Simulation summary

When O4SnZr (space group Cmmm, No. 65) is calculated with optB88-vdW, the calculated band gap is 2.1 eV.
When Ag5Pt (space group P2/m, No. 10) is calculated with hybrid DFT (HSE06), the calculated band gap is 0.0 eV.
We ran DFT (PBEsol) on C2SiTi4Zn (space group P-6m2, No. 187) and found that its calculated band gap is 0.0 eV.
When NaO6PbScTi (space group R3, No. 146) is calculated with DFT (r2SCAN), the calculated band gap is 2.7 eV.
We ran hybrid DFT (HSE06) on MgZr3 (space group P63/mmc) and found that its calculated band gap is 0.0 eV.
When AlCdGaSSe3 (space group P1, No. 1) ((001) plane strained biaxially by +2%) is calculated with HSE12, the calculated band gap is 3.2 eV.
We ran hybrid DFT (HSE06) on Zr4GeC2S (space group P-6m2) and found that its calculated band gap is 0.0 eV.
We ran DFT-LDA on Hf3S3SeTe2 (space group P31m, No. 157) (shear strain of +3.38% between the [11-20] and [0001] directions) (remark: doubtful: the gap is so narrow that the bands may be crossed or inverted) and found that its calculated band gap is 0.1 eV.
We ran DFT (r2SCAN) on CdF6GaIn (space group P312, No. 149) ((0001) plane strained biaxially by +2.4%) and found that its calculated band gap is 2.8 eV.
When Cu3S3SeTa (space group R3m, No. 160) is calculated with revPBE0, the calculated band gap is 3.5 eV.
When Sr2PbGe3Sb3As (space group Cm) is calculated with hybrid DFT (HSE06), the calculated band gap is 0.3 eV.
When Al2AsSb (space group P4/mmm, No. 123) (uniaxially strained by +2.4% along [110]) is calculated with DFT-LDA, the calculated band gap is 0.0 eV.
When NbScSi (space group P4/nmm, No. 129) is calculated with hybrid DFT (HSE06), the calculated band gap is 0.0 eV.
When AsCa2CdSb (space group Cmc21, No. 36) is calculated with HISS+SOC, the calculated band gap is 1.4 eV.
We ran hybrid DFT (HSE06) on NaAlO2 (space group I-42d) and found that its calculated band gap is 5.8 eV.
We ran MN15 on Cu4S3Se3Zr2 (space group Cm, No. 8) ((001) plane strained biaxially by -3%) and found that its calculated band gap is 2.6 eV.
When Ir2MgSn2 (space group P-3m1, No. 164) ((11-20) plane strained biaxially by +0.75%) is calculated with DFT (PBEsol), the calculated band gap is 0.0 eV.
We ran hybrid DFT (HSE06) on In2Si (space group I4/mcm, No. 140) and found that its calculated band gap is 0.0 eV.
When KAsF6 (potassium hexafluoroarsenate) (space group R-3, No. 148) (+3% strain along [0001], no Poisson relaxation) is calculated with DFT (PBEsol), the calculated band gap is 5.3 eV.
When AgI4In (space group I-4, No. 82) is calculated with DFT (r2SCAN), the calculated band gap is 2.4 eV.
We ran DD-RSH-CAM on Li3NaSr2Te4 (space group Cm, No. 8) and found that its calculated band gap is 3.9 eV.
We ran WC on MgCdZn2S4 (space group I-42m) (-1.5% uniaxial strain along [110]) and found that its calculated band gap is 1.9 eV.
We ran DD-r2SCANH on CsI2 (space group C2/m) (+2% biaxial strain in the (100) plane, other dimensions held) and found that its calculated band gap is 3.3 eV.
We ran HSEsol on La2PRu (space group Amm2, No. 38) and found that its calculated band gap is 0.0 eV.
When Al4RuTi (space group Amm2, No. 38) is calculated with rMS-RPBEl, the calculated band gap is 0.0 eV.
We ran DD-r2SCANH on ZnTe (zinc telluride) (pressure: 6 GPa) and found that its calculated band gap is 3.0 eV. Experiment gives ZnTe (zincblende, F-43m) at ambient pressure a band gap of 2.3 eV.
When Kr (krypton) (space group P63/mmc, No. 194) (pressure: 2 GPa) is calculated with LDA+SOC, the calculated band gap is 6.6 eV. Experiment gives Kr (solid, Fm-3m) at ambient pressure a band gap of 11.6 eV (single crystal).
We ran hybrid DFT (HSE06) on AlGa3S3SeTe2 (space group Cm, No. 8) and found that its calculated band gap is 0.6 eV.
When Na3Rb5S4 (space group Pm, No. 6) is calculated with DFT (PBEsol), the calculated band gap is 1.8 eV.
When PRuSe (space group P21/c, No. 14) ((001) plane strained biaxially by +0.75%) is calculated with MN12-SX, the calculated band gap is 0.9 eV.
When Al3Ga2N5 (space group R3m, No. 160) is calculated with rev-vdW-DF2, the calculated band gap is 2.7 eV. In the lab, Al3Ga2N5 (alloy, P63mc) shows a band gap of 5.0 eV (film, 10 K, band-edge photoluminescence peak).
When LaNbO4 (lanthanum niobate) (space group I41/a, No. 88) is calculated with DFT (PBEsol), the calculated band gap is 4.1 eV. In the lab, LaNbO4 (C2/c) shows an optical gap of 4.35 eV (from a fit that allows for excitons, at an unstated temperature, by diffuse reflectance, on a powder).